PBEsol run on Mg3Pd3Zn2 [Immm] finished: B_0 = 104 GPa
HSE06 run on InAl3As2Sb2 [R3m], -3% biaxial strain parallel to (0001) finished: length of lattice vector a = 4.138 Å, length of lattice vector c = 42.52 Å, crystallographic density D_x = 4.654 g/cm³, mean nearest-neighbor separation = 2.534 Å, minimum first-shell distance around As = 2.446 Å, distance from As to its farthest first-shell neighbor = 2.645 Å
WC run on Cd2Zn2S3Se [Cmm2], +2.4% uniaxial strain along [010] finished: strain energy = 2.529 meV atom⁻¹, uniaxial stress (tension positive) = 1.520 GPa
MACE-MPA-0 (machine-learned potential) run on MgYZnGe2 [P3m1] finished: atomic volume = 22.2 Å3/atom
rVV10 run on Ga2Al2TeSe5 [Cm] finished: ΔE_f = -0.59 eV atom⁻¹
PBEsol run on AgF [P63/mmc], +2.4% biaxial strain parallel to (0001) finished: lowest optical phonon frequency at Γ (imaginary shown as negative) = 50.33 cm^-1
mBEEF run on YScF6 [Fm-3m] (remark: doubtful) finished: electron effective mass = 2.48 m0
PBEsol run on SrNi2B2N [I4/mmm] finished: resistivity ρ at 300 K = 35.3 μΩ cm
r2SCAN run on delafossite CuCoO2 (remark: doubtful: two programs disagree under PBEsol) finished: average nearest-neighbor distance at the 2-coordinate Cu site = 1.845 Å
r2SCAN run on SrNi2Ge2 [I4/mmm] finished: electronic DOS in a window of about ±0.2 eV centered on the Fermi energy = 0.587 states/eV per atom, isotropically averaged Drude plasma energy = 5.181 eV, in-plane Drude plasma frequency = 5.427 eV, intraband plasma energy for polarisation parallel to the c axis = 4.649 eV, product of resistivity and electron mean free path, averaged over directions = 10.39 10⁻¹⁶ Ω m², basal-plane ρλ = 9.125 10⁻¹⁶ Ω m²
BEEF-vdW run on Hg5S4Se [I4/mmm] finished: ΔE_f = 0.09 eV atom⁻¹
HSE06 run on La2NiCuC [P4/mmm], in the unit cell of La2NiZnC finished: electronic DOS in a window of about ±0.2 eV centered on the Fermi energy = 0.563 states/eV per atom, electron spin polarization in an energy window around E_F = 21.88 %, maximum local spin moment = 0.376 Bohr magnetons
WC run on wurtzite SiGe, external pressure of 4 GPa (remark: without LO-TO splitting) finished: maximum zone-center phonon frequency (no LO-TO splitting) = 426 cm^-1; vs experiment: Si0.5Ge0.5 (diamond-type random alloy, Fd-3m): highest zone-centre phonon = 490 cm⁻¹ (film, 300 K, Raman scattering)
r2SCAN run on Mo2CuGa [Pmmm], in the unit cell of V2CuGa finished: mean nearest-neighbor separation = 2.509 Å, average nearest-neighbor distance at the 12-coordinate Mo site = 2.643 Å
MACE-MPA-0 (machine-learned potential) run on CaRuNiSi2 [I-4m2] finished: lowest optical phonon frequency at Γ (imaginary shown as negative) = 152.9 cm^-1
HSE06 run on Ru2ZnAl3 [Cmmm] finished: electronic DOS in a window of about ±0.2 eV centered on the Fermi energy = 0.256 states/eV per atom
r2SCAN+rVV10+SOC run on BaPt2Ni [R-3m], on the lattice of BaIr2Ni finished: calculated band gap = 0.00 eV
EV93 run on Ba3SrNb2O9 [P-3m1] finished: mean clamped-ion dielectric constant = 4.401, orientationally averaged refractive index in the long-wavelength limit = 2.098, Δn (n_e − n_o) = -0.099
r2SCAN run on Al4PAs2Sb [P-42m] finished: calculated band gap = 0.95 eV
r2SCAN run on SrPdZnAl2 [I4mm] finished: crystallographic density D_x = 5.106 g/cm³, mean nearest-neighbor separation = 2.697 Å, length of lattice vector a = 4.278 Å, length of lattice vector c = 11.14 Å, average nearest-neighbor distance at the 5-coordinate Pd site = 2.552 Å
rVV10 run on WTlOI4 [C2/m] finished: B_0 = 30 GPa
LDA run on Bi3Sb2Te [P-3m1] finished: atomic volume = 31.2 Å3/atom
PET-OMAD-S (machine-learned potential) run on ZrNi4Ag [F-43m] finished: atomic volume = 12.8 Å3/atom
LDA run on GaS [R-3m], -1% axial strain in the [0001] direction finished: atomic volume = 20.7 Å3/atom; vs experiment: unstrained GaS (P63/mmc): volume = 21.57 Å³/atom (diffraction)
r2SCAN run on BaCaSe2O6 [R-3] finished: m_h* (harmonic average over directions) = 3.211 m0
PET-MAD-S 1.6 (machine-learned potential) run on Sc3Ga2N5 [C2/m] finished: ΔE_f = -1.38 eV atom⁻¹
DD-r2SCANH run on LaScCN2O2 [P3m1] finished: calculated smallest direct gap = 5.521 eV
HISS run on MoWO6 [Pma2] finished: atomic volume = 13.7 Å3/atom
r2SCAN run on LaCo2Sn2B [P4/mmm], on the lattice of LaCo2Ga2B finished: lowest optical phonon frequency at Γ (imaginary shown as negative) = 118.0 cm^-1
r2SCAN run on AgAlO2 [I-42d] finished: atomic volume = 12.7 Å3/atom; vs experiment: AgAlO2 (P63/mmc): volume = 11.09 Å³/atom (diffraction)
PBEsol run on Sr3As2 [P-3m1] finished: calculated band gap = 0.54 eV
LDA run on SnGe3Si8 [P3m1] (remark: doubtful: it includes the strain energy of another functional's geometry) finished: ΔE_f = 0.06 eV atom⁻¹